Simulation summary

Calculations on GaFeZr$_2$C (P4/mmm) with r2SCAN+rVV10 (remark: not the ground state) yield a cell volume per atom of 15.7 Å³ per atom.
Calculations on Al$_4$CoCr$_3$ (P4/mmm) with r²SCAN yield a cell volume per atom of 13.3 Å³ per atom.
With PBEsol, we obtain for Co$_2$MgB$_2$ (I4/mmm) a cell volume per atom of 9.6 Å³ per atom.
With PBEsol, we obtain for Ga$_2$In$_3$Sb$_5$ (I-4m2) a cell volume per atom of 32.2 Å³ per atom.
With PET-OMat-S (machine-learned potential), we obtain for Ag$_5$Ti$_2$ (R-3m) a cell volume per atom of 17.7 Å³ per atom.
Calculations on FeAs$_3$O$_7$ (C222$_1$) with PBEsol (remark: not the ground state) yield a cell volume per atom of 10.9 Å³ per atom.
Calculations on Ga$_2$TeS (P-6m2) (P3m1 atomic arrangement with 0% mixed pairs) with HSE06+D3 yield a cell volume per atom of 26.2 Å³ per atom.
With r2SCAN+D3(BJ), we obtain for CsCuAs (C2/m) (-1% biaxial strain in the (100) plane) a cell volume per atom of 30.0 Å³ per atom.
Calculations on Ca$_4$N$_2$Se (Cmcm) with PBEsol yield a cell volume per atom of 19.3 Å³ per atom.
Calculations on Ni$_4$Te$_3$SO$_4$ (I4mm) (spin-restricted) with PBEsol yield a cell volume per atom of 16.3 Å³ per atom.
Calculations on CdGeTe$_2$ (P4/mmm) with PBEsol yield a cell volume per atom of 26.3 Å³ per atom.
Calculations on Bi$_2$AlGa (Cm) with MACE-MPA-0 (machine-learned potential) yield a cell volume per atom of 32.8 Å³ per atom.
With PET-OMAD-S (machine-learned potential), we obtain for Sn$_6$AuAg$_2$Ni$_3$Pd$_3$ (R3) ((10-10) plane strained biaxially by -2%) a cell volume per atom of 17.3 Å³ per atom.
With r²SCAN, we obtain for Ni$_3$CoMo$_4$Si$_4$ (Pm) a cell volume per atom of 12.5 Å³ per atom.
Calculations on Pt$_2$ZrSSe$_5$ (P3m1) with r2SCAN+rVV10 yield a cell volume per atom of 22.3 Å³ per atom.
Calculations on columbite-type SnO$_2$ with PET-OMat-S (machine-learned potential) yield a cell volume per atom of 12.4 Å³ per atom. In experiments on SnO2 (P42/mnm), the volume is 11.91 Å³/atom (diffraction).
With r²SCAN, we obtain for Cd$_5$SnS$_3$TeSe$_2$ (Cm) a cell volume per atom of 23.2 Å³ per atom.
Calculations on CuNCO (P2$_1$/m) with PET-OMat-S+D3(BJ) (machine-learned potential) yield a cell volume per atom of 13.3 Å³ per atom.
Calculations on NaLiHfF6 (P312) with r²SCAN yield a cell volume per atom of 12.0 Å³ per atom.
Calculations on Cu$_3$SbTe$_4$ (Pmm2) (Amm2 site ordering) with PET-OMat-S (machine-learned potential) yield a cell volume per atom of 28.6 Å³ per atom.
Calculations on W$_2$Ge$_3$ (C2/m) with r²SCAN yield a cell volume per atom of 17.0 Å³ per atom.
With PBEsol, we obtain for Sn$_4$AgPt$_3$Ba$_2$ (P-4m2) a cell volume per atom of 24.0 Å³ per atom.
With PBEsol, we obtain for Ru$_5$Ta$_4$ (I4/mmm) a cell volume per atom of 15.3 Å³ per atom.
Calculations on Co$_3$AsO$_8$ (R-3m) (pressure: 5 GPa) with PET-OMat-S (machine-learned potential) yield a cell volume per atom of 10.2 Å³ per atom.
With PBEsol, we obtain for CoSe (Fm-3m) a cell volume per atom of 14.2 Å³ per atom. When CoSe (P63/mmc) is measured, the volume is 15.12 Å³/atom (diffraction).
With PBEsol, we obtain for ZnGeO$_3$ (R32) a cell volume per atom of 9.8 Å³ per atom.
With SevenNet-0 (machine-learned potential), we obtain for Hg4SSe2Te (R3m) (+0.75% biaxial strain in the (10-10) plane) a cell volume per atom of 31.5 Å³ per atom.
Calculations on MnSbS$_2$Br (C2/m) with MACE-MPA-0 (machine-learned potential) yield a cell volume per atom of 24.3 Å³ per atom. Experimentally, it has a volume of 23.38 Å³/atom (diffraction).
With MACE-MPA-0 (machine-learned potential), we obtain for Sc2SbAs (R-3m) a cell volume per atom of 23.0 Å³ per atom.
Calculations on orthopyroxene MgGeO$_3$ ((001) plane strained biaxially by -0.75%) with r2SCAN+D3(BJ)-ATM yield a cell volume per atom of 11.1 Å³ per atom. Experiment gives unstrained MgGeO3 (C2/c) a volume of 10.88 Å³/atom (293 K, diffraction).
Calculations on TiTa2Cu (P4mm) with PBEsol yield a cell volume per atom of 15.8 Å³ per atom.
Calculations on GaIn$_4$P$_3$As$_2$ (Imm2) with LDA yield a cell volume per atom of 24.6 Å³ per atom.